DFT results

Lu2YLaO6 (space group Pm) by HSE06@PBE -> theoretical VBM–CBM gap 5.31 eV
ordered Hf0.5Zr0.5O2 (space group P2_1/m), -2% (001) biaxial strain by GGA-PBEsol -> cell parameter a 5.050 Å, length of lattice vector b 3.499 Å, length of lattice vector c 7.253 Å, theoretical density 8.647 g/cm^3, avg. NN distance r_NN 2.065 Å, minimum first-shell distance around Hf 2.051 Å
Nb2C (niobium subcarbide) (space group P-3m1), +0.8% (0001) biaxial strain by GGA-PBEsol -> lowest zone-centre optic mode frequency (negative when imaginary) 154.8 cm-1
AlIn2P2Sb (space group Imm2) by SCAN -> V/N 26.5 A^3/atom
NbSe2 (niobium(IV) selenide), nanosheet by GGA-PBEsol -> work function 5.57 eV
cubic perovskite strontium titanium oxide, +1% (001) biaxial strain by GGA-PBE -> theoretical minimum vertical band gap 2.130 eV; vs measured: unstrained SrTiO3 (perovskite, Pm-3m): smallest direct gap = 3.75 eV (ellipsometry)
MoP (molybdenum monophosphide) (space group P-6m2), ε_[0001] = -0.8%, uniaxial by GGA-PBEsol -> electronic density of states near the Fermi level (within about 0.2 eV) 0.385 states/eV per atom, average band velocity magnitude at E_F 6.321 10⁵ m/s, strain-induced change in total energy 1.226 meV/atom, uniaxial normal stress (compression negative) -3.363 GPa
Sb4Si3O12 (space group I-43d) by LDA -> V/N 13.6 A^3/atom
YGa3 (space group Pm-3m) by r²SCAN (remark: doubtful) -> average band velocity magnitude at E_F 7.992 10⁵ m/s
Ti4CN3 (space group C2/m), +1.5% (001) biaxial strain by GFN1-xTB (tight binding) -> V/N 9.5 A^3/atom
TiVHf2Si4 (space group Pm) by GGA-PBEsol -> V/N 15.3 A^3/atom
Pt5SnPb (space group P4/mmm) by GGA-PBE -> electronic density of states near the Fermi level (within about 0.2 eV) 0.280 states/eV per atom
CuLiS2 (space group Pnnm), -3% (010) biaxial strain by GGA-PBEsol -> longest center-to-vertex distance in the S coordination polyhedron 2.208 Å, (010) out-of-plane strain 3.037 %
Hf3S5Se, nanosheet, both in-plane lattice constants changed by +1.5% by PET-OMAD-S+D3(BJ) (machine-learned potential) -> strain-induced change in total energy 4.409 meV/atom, mean in-plane stress (σ_xx + σ_yy)/2 (negative in compression) 1.236 N/m
hexagonal pentatantalum trisilicide by GGA-PBEsol -> theoretical density 13.03 g/cm^3, avg. NN distance r_NN 2.591 Å, cell parameter a 7.468 Å, length of lattice vector c 5.220 Å, average distance from the Ta site to its first coordination shell 2.916 Å; vs measured: density = 13060 kg/m³, or 13.06 g/cm³ (hexagonal), a = 7.469 Å
CoNi2Cu3Sn2 (space group Pm), +3% uniaxial strain along [100], other dimensions held by r²SCAN -> electronic density of states near the Fermi level (within about 0.2 eV) 0.589 states/eV per atom, strain-induced change in total energy 6.818 meV/atom, uniaxial normal stress (compression negative) 5.560 GPa
PbCd3Te4 (space group Amm2) by PBEsol+D3(BJ) (remark: doubtful: the gap is so narrow that the bands may be crossed or inverted) -> theoretical minimum vertical band gap 0.834 eV
Sc2Se2Te, nanosheet, both in-plane lattice constants changed by +3.6% by PBE+SOC -> lowest zone-centre optic mode frequency (negative when imaginary) 53.34 cm-1
GaAlO3 (space group Cm), at 20 GPa by GGA-PBE -> theoretical minimum vertical band gap 3.828 eV; vs measured: GaAlO3 (alloy, R-3c): band gap = 6.45 eV (film, XPS energy-loss onset)
tetragonal hafnium dioxide by r²SCAN -> formation energy from the elements -3.88 eV per atom; vs measured: HfO2 (phase not stated): formation enthalpy = -1113.5 kJ/mol, or -3.8469 eV/atom (298 K)
ordered AlSe0.5S0.5 (space group R3m) by PBE+D3(BJ) -> lowest zone-centre optic mode frequency (negative when imaginary) 73.44 cm-1, direction-averaged optical dielectric constant 6.412
LiLu2Pt (space group Fm-3m), +0.8% uniaxial strain along [001] by GGA-PBEsol -> electronic density of states near the Fermi level (within about 0.2 eV) 0.704 states/eV per atom, average band velocity magnitude at E_F 3.167 10⁵ m/s, strain-induced change in total energy 0.347 meV/atom, uniaxial normal stress (compression negative) 0.795 GPa
AuNaCs2Cl6 (space group I4/mmm), pressure: 3 GPa by PBE+D3 -> electron effective mass m* 1.03 m_e
FeCl3, sheet by LDA+U -> E_vac − E_VBM 7.71 eV